According to GGA-PBEsol, Pt4Co2Fe3 (space group C2/m) has a formation energy of -0.13 eV/atom. According to r²SCAN, a neutral Cu vacancy (6-fold site) in CuFeSe2 (space group P-42m) (32-atom cell) has a density of states within about 0.4 eV of the Fermi level of 0.400 states/eV per atom, a net spin moment of the cell of 0.000 μB and a largest spin moment on one atom of 3.413 μB. At the HSE level, SnZr2La(001) (space group Cmcm) (d_slab = 8.8 Å) shows a work function of 3.29 eV. At the GGA-PBEsol level, Rh5Cr (space group P-62m) shows a bulk modulus of 297 GPa. At the r²SCAN level, PdYAs(11-20) (space group P63mc) (d_slab = 8.6 Å) shows a surface energy of 1.25 J/m2. Experimentally, bulk Bi2Se3 (phase not stated) has a band gap of 0.3 eV (direct). According to HSEsol, the (0001) surface of Bi2Se3 (space group R-3c) (6.5 Å film) has a calculated band gap of 1.45 eV. According to r²SCAN+SOC, Cd(Ag) in AgPd3Ca2As4 (space group P-4m2) (sublattice concentration 1/4) has a density of states within about 0.4 eV of the Fermi level of 0.332 states/eV per atom. According to GGA-PBEsol, Hg3SnSe4 (space group I-42m) (remark: doubtful: the gap is so narrow that the bands may be crossed or inverted) has a calculated band gap of 0.09 eV. According to GGA-PBEsol, Ag3PtF7 (space group Cm) has a lattice constant a of 8.628 Å, a lattice constant b of 7.256 Å and a lattice constant c of 5.976 Å. At the GGA-PBEsol level, Al2Ir(001) (space group Cmcm) (d_slab = 7.1 Å) shows a surface energy of 1.90 J/m2. According to SCAN0, γ-Y2Si2O7 has a calculated widest gap near the Fermi level of 7.756 eV and a calculated gap between filled and empty levels of 7.756 eV. At the r²SCAN level, Hf substituting for Ti (next to 6 Al, 2 Cu and 4 Ti) in Ti6CuAl5 (space group Cmmm) (1 in 18) shows a lattice constant a of 3.934 Å, a lattice constant b of 11.79 Å, a lattice constant c of 8.200 Å, a mean distance from the doped site to its 12 nearest neighbours of 2.847 Å and a change in volume per atom of 1.003 %. According to PET-OMAD-S (machine-learned potential), a neutral C interstitial in Hf2Pd9Bi (space group P4/mmm) (24-atom cell, from the pure elements) has a formation energy of 2.68 eV. According to PET-OMat-S (machine-learned potential), neutral v(Cu) (site 2 of 2) in Cu3La2Ge (space group Fmmm) (36-atom supercell, elemental reference states) has a formation energy of 0.81 eV. At the GGA-PBEsol level, a neutral Ga interstitial in CaGa2Al (space group Pnma) (32-atom cell, from the pure elements) shows a formation energy of 0.70 eV. According to r²SCAN+rVV10, BiIn2Au2Sb (space group P-4m2) (remark: doubtful: it includes the strain energy of another functional's geometry) has a formation energy of -0.09 eV/atom. At the r²SCAN+D3(BJ)-ATM level, Al2InBP4 (space group Amm2) shows a calculated widest gap near the Fermi level of 0.806 eV and a calculated gap between filled and empty levels of 0.806 eV. According to r²SCAN+D3(BJ), SnAg2STe2(100) (space group Cmc21) (d_slab = 6.6 Å) has an electron affinity of 4.27 eV. At the r²SCAN level, Bi substituting for P in Ag3PSe4 (space group Pmn21) (1 in 4) shows a lattice constant a of 8.131 Å, a lattice constant b of 7.233 Å, a lattice constant c of 6.869 Å, a mean distance from the doped site to its 4 nearest neighbours of 2.660 Å and a change in volume per atom of 3.586 %. At the GGA-PBEsol level, Co3WTi4 (space group P4/mmm) (remark: without LO-TO splitting) shows a highest zone-center phonon frequency of 334 cm-1. At the r²SCAN level, Sb(S) in Be2SSe (space group I-42d) (sublattice concentration 1/8) shows a lattice constant a of 5.038 Å, a lattice constant c of 10.25 Å, a mean distance from the doped site to its 4 nearest neighbours of 2.381 Å and a change in volume per atom of 2.927 %. According to r²SCAN, Zn3HgCdSe5 (space group Cm) has an onset of strong absorption (10 per μm) of 2.675 eV, a reflectance at 589 nm of 23.32 %, a refractive index at 589 nm of 2.837, a refractive index at 193 nm of 1.834 and an extinction coefficient at 193 nm of 2.080. According to r²SCAN, Hf(Sc) in Rh5TiSc2B2 (space group P4/mbm) (sublattice concentration 1/8) has a substitution energy of 0.33 eV. At the rVV10 level, a sheet of SbAsTe3 (space group C2/m) (1L) shows a formation energy of 0.09 eV/atom. At the HISS+SOC level, ZnCsAs(11-20) (space group P-6m2) (d_slab = 4.2 Å) shows a calculated smallest direct gap of 1.947 eV. Experimentally, GaCr2N (P63/mmc) has a = 2.882, c = 12.722 Å (powder XRD). According to GGA-PBEsol, GaCr2N (space group P63/mmc) has a lattice constant a of 2.859 Å and a lattice constant c of 12.19 Å. According to GGA-PBEsol, a (10-10) film of AuPd2Sc3Mg3 (~12 Å thick, indexed on the ordered crystal's axes, outermost Mg replaced by In) has a work function of 3.79 eV. At the GGA-PBEsol level, ZrBaO3(10-10) (space group R-3c) (d_slab = 6.8 Å) shows a surface energy of 1.28 J/m2. According to r²SCAN+SOC, neutral Pt(In) in InPdPtZr (space group F-43m) (32-atom simulation cell) has a density of states within about 0.4 eV of the Fermi level of 0.540 states/eV per atom. At the HSE level, Ga(Hg) (site 1 of 3) in wattersite (Hg5CrO6) (sublattice concentration 1/10) shows a calculated widest gap near the Fermi level of 1.747 eV and a calculated gap between filled and empty levels of 0.000 eV. According to GGA-PBEsol, P(Sb) (next to 3 Cd and 1 Sb) in Tl2Cd3Sb3 (space group P-1) (sublattice concentration 1/12) has a lattice constant a of 4.862 Å, a lattice constant b of 8.885 Å, a lattice constant c of 11.73 Å, a mean distance from the doped site to its 4 nearest neighbours of 2.571 Å and a change in volume per atom of -1.936 %. At the r²SCAN level, V substituting for Ge in chalcopyrite CdGeP2 (space group I-42d) (1 in 8) shows a net spin moment of the cell of 1 μB and a largest spin moment on one atom of 1.043 μB.